Calculated properties

With DD-RSH-CAM with spin-orbit coupling, we obtain for hexagonal Bi2 O9 Si3 in P6<sub>3</sub>/m, hexagonal a calculated band gap of 6.3 eV.

Calculations on Y7Al24CrO48 in C2 with DFT (r2SCAN) yield a calculated band gap of 3.0 eV.

With HSEsol, we obtain for cubic Ru1 Se1 Te1 in P2<sub>1</sub>3, cubic a calculated band gap of 1.1 eV.

With hybrid DFT (HSE06), we obtain for tetragonal Cu1 Ga1 Ge1 S4 in I-4, tetragonal a calculated band gap of 2.8 eV.

With r2SCAN+U, we obtain for trigonal O3 Sr2 V1 in P-3m1, trigonal a calculated band gap of 2.2 eV.

With G0W0 with spin-orbit coupling, we obtain for AgMgGaSe3 in Cm a calculated band gap of 1.6 eV.

Calculations on hexagonal Ca1 La4 O13 Si3 in P6<sub>3</sub>, hexagonal with DD-r2SCANH with spin-orbit coupling yield a calculated band gap of 7.9 eV.

Calculations on rhombohedral Mg3 O4 Zn1 in R-3m, rhombohedral with hybrid DFT (HSE06) yield a calculated band gap of 5.2 eV.

Calculations on Y16W7ReO48 in P1 with hybrid DFT (HSE06) yield a calculated band gap of 1.9 eV.

Calculations on alpha-NaAlO<sub>2</sub> (NSP calculation) with r2SCAN+rVV10 yield a calculated band gap of 5.9 eV.

Calculations on monoclinic Ca2 N3 V1 in C2/c, monoclinic with hybrid DFT (HSE06) yield a calculated band gap of 2.7 eV.

Calculations on K2TeSe3 in P21/c with hybrid DFT (HSE06) yield a calculated band gap of 2.6 eV.

With hybrid DFT (HSE06), we obtain for trigonal As1 Ba8 Bi15 O48 in P312, trigonal a calculated band gap of 2.7 eV.

With DFT (r2SCAN), we obtain for orthorhombic C4 Nb3 V1 in Cmmm, orthorhombic a calculated band gap of 0.0 eV.

With DD-RSH-CAM with spin-orbit coupling, we obtain for olivine-type Ca<sub>2</sub>GeO<sub>4</sub> a calculated band gap of 7.6 eV.

Experimentally, Al0.5Ga1.5O3 (alloy, monoclinic beta, C2/m) has a band gap of 5.15 eV (film, XPS energy loss onset). With DD-RSH-CAM with spin-orbit coupling, we obtain for rhombohedral Al1 Ga3 O6 in R-3, rhombohedral a calculated band gap of 6.8 eV.

Calculations on tetragonal Cd1 Ge1 Mg28 O32 Zn2 in I4/mmm, tetragonal with r2SCANh yield a calculated band gap of 3.0 eV.

Calculations on orthorhombic Ba3 Ca1 O4 in Amm2, orthorhombic with hybrid DFT (HSE06) yield a calculated band gap of 3.8 eV.

With hybrid DFT (HSE06), we obtain for rhombohedral Ge15 O56 Pb1 Sc16 in R-3m, rhombohedral a calculated band gap of 4.8 eV.

Calculations on orthorhombic Cu9 Ni4 Sc11 in Cmmm, orthorhombic with r2SCAN+rVV10 yield a calculated band gap of 0.0 eV.

Calculations on orthorhombic Ba1 Ni1 Si2 in Cmcm, orthorhombic with DFT (r2SCAN) yield a calculated band gap of 0.0 eV.

Calculations on triclinic O3 Si1 Sr1 in P-1, triclinic with hybrid DFT (HSE06) yield a calculated band gap of 6.2 eV.

Calculations on thortveitite-type Sc<sub>2</sub>Ge<sub>2</sub>O<sub>7</sub> in C2/m, monoclinic with hybrid DFT (HSE06) yield a calculated band gap of 6.4 eV.

With DD-RSH-CAM, we obtain for KAlSiO4 in P31c a calculated band gap of 9.3 eV.

With HSEsol, we obtain for tetragonal Ca1 Mg3 Te16 Zn12 in I-4m2, tetragonal a calculated band gap of 2.3 eV.

With hybrid DFT (HSE06), we obtain for trigonal Ca1 Fe2 I8 in P-3m1, trigonal a calculated band gap of 2.2 eV.

Calculations on monoclinic Cr2 K1 La1 O8 in P2<sub>1</sub>/c, monoclinic with hybrid DFT (HSE06) yield a calculated band gap of 4.3 eV.

Calculations on X2-Sc<sub>2</sub>SiO<sub>5</sub> in C2/c, monoclinic with DD-RSH-CAM yield a calculated band gap of 8.3 eV.

With DD-r2SCANH with spin-orbit coupling, we obtain for orthorhombic Ba2 O5 Sc2 in Pbam, orthorhombic a calculated band gap of 5.1 eV.

Measurements on Bi1 Ga1 O6 Te1 (P312) find a band gap of 3.49 eV (298 K, UV-vis diffuse reflectance). With hybrid DFT (HSE06), we obtain for trigonal Bi1 Ga1 O6 Te1 in P-31c, trigonal a calculated band gap of 3.5 eV.

Calculations on baryte (BaSO<sub>4</sub>) with DFT (r2SCAN) yield a calculated band gap of 7.0 eV.

Calculations on Pr3NbO4I6 in P63/m with hybrid DFT (HSE06) (remark: 4f levels left out) yield a calculated band gap of 2.0 eV.